Within OFR2, Pb7Sn2 (P-31m) is found to have a mean atomic volume of 29.4 Å³/atom. ordered InAs0.5Sb0.5 (I-42d, #122) was studied in PBEsol, where its mean atomic volume equals 31.3 Å³/atom. Within rigid-ion Morse (force field), barium zincate (P3121, #152) is found to have a mean atomic volume of 17.1 Å³/atom. In the lab, it shows a volume of 17.00 Å³/atom (diffraction). the Pt-Ag compound PtAg (P4/nmm, #129) was studied in EAM (force field), where its mean atomic volume equals 15.8 Å³/atom.